MS0 predicts that orthorhombic PdSi (-2.4% uniaxial strain along [001]) has a mean atomic volume of 14.5 Å^3/atom. As measured, unstrained PdSi (Pnma) has a volume of 14.65 Å³/atom (diffraction).

LAK predicts that CaInLaGa intermetallic (F-43m, #216) has a mean atomic volume of 29.4 Å^3/atom.